Q: What does HSE06+D3(BJ) give for trigonal V3Se4Te2 (P3m1) (ferromagnetic order)?
A: The maximum atom-resolved spin moment is 1.490 Bohr magnetons.

Q: What does HSE06 give for HgVC4N4S4 (I-4)?
A: The maximum atom-resolved spin moment is 1.648 Bohr magnetons.

Q: What does PBEsol+U give for K2UF6 (P-62m)?
A: The maximum atom-resolved spin moment is 2.008 Bohr magnetons.

Task: estimate the r2SCAN+rVV10 result for melilite-type MnSr2Ge2OS6 (collinear AFM, moments changing sign from one (100) plane to the next).
Answer: maximum atom-resolved spin moment 4.306 Bohr magnetons and ΔE vs. FM start -13.70 meV per Mn atom

Task: estimate the HSE06+D3(BJ) result for VF3 (C2/m).
Answer: maximum atom-resolved spin moment 1.640 Bohr magnetons

Q: What does HSE06 give for corundum-type V2O3 (R-3c) ([0001], [11-20] shear strain component = +3.38%)?
A: The maximum atom-resolved spin moment is 1.896 Bohr magnetons.
In the lab, unstrained V2O3 (R-3c) shows an ordered moment of 1.2 μB (for V).

Task: estimate the PBEsol result for trigonal chromium gallium fluoride (CrGaF6) (P3).
Answer: maximum atom-resolved spin moment 2.711 Bohr magnetons and configurational energy (R-3 ordering taken as zero) -1.291 meV/atom

Q: What does r2SCAN give for Ba2LaRuO6 (P-1)?
A: The maximum atom-resolved spin moment is 2.099 Bohr magnetons.
Experiment gives it an ordered moment of 1.96 μB (powder, for Ru, neutron diffraction).

Q: What does r2SCAN give for BaSc2FeO6 (R-3)?
A: The maximum atom-resolved spin moment is 1.865 Bohr magnetons.

Task: estimate the MS2 result for TlAgMnSnCl6 (R3) (on the lattice of TlAgMnSnBr6).
Answer: maximum atom-resolved spin moment 4.417 Bohr magnetons

Q: What does TASK give for rhombohedral potassium iron oxide (KFeO3) (R-3)?
A: The maximum atom-resolved spin moment is 2.780 Bohr magnetons.

Q: What does PBEsol+U give for VTe (Cmcm) (-1% biaxial strain in the (001) plane)?
A: The maximum atom-resolved spin moment is 2.484 Bohr magnetons.

Q: What does PBEsol+SOC give for triclinic CuS2C2O6F6 (P-1)?
A: The maximum atom-resolved spin moment is 0.661 Bohr magnetons and the largest magnitude of the atomic orbital moment μ_L is 0.088 Bohr magnetons.

Q: What does AM05 give for orthorhombic cadmium iron mercury telluride (Cd2FeHgTe4) (Pmm2) (ε_[010] = +2.25%, uniaxial)?
A: The maximum atom-resolved spin moment is 3.209 Bohr magnetons.

Task: estimate the HSE06 result for orthorhombic manganese molybdenum arsenide (MnMoAs2) (Pmn21) (moments aligned ↑↑↓↓).
Answer: maximum atom-resolved spin moment 3.668 Bohr magnetons

Task: estimate the r2SCAN result for orthorhombic silver thallium manganese telluride (AgTlMnTe2) (F222) (under an applied pressure of 1 GPa).
Answer: maximum atom-resolved spin moment 4.255 Bohr magnetons